First-principles data

formula  space group  case  functional  remark  highest Γ-point phonon frequency [1/cm]  lab value
HfVMo2  P2/m, no. 10  -  PET-OMat-S (machine-learned potential)  without LO-TO splitting  257  -
corundum-type rhodium sesquioxide  -  +3% biaxial strain in the (0001) plane, other dimensions held  PET-OMat-S (machine-learned potential)  without LO-TO splitting  532  -
NiSi  Pmmn  +1.2% biaxial strain in the (100) plane  PBEsol  without LO-TO splitting  396  NiSi (Pnma): highest zone-centre phonon = 398 cm⁻¹ (film, Raman scattering at room temperature)
MgZn4O5  Cm, no. 8  -  SevenNet-l3i5 (machine-learned potential)  without LO-TO splitting  547  -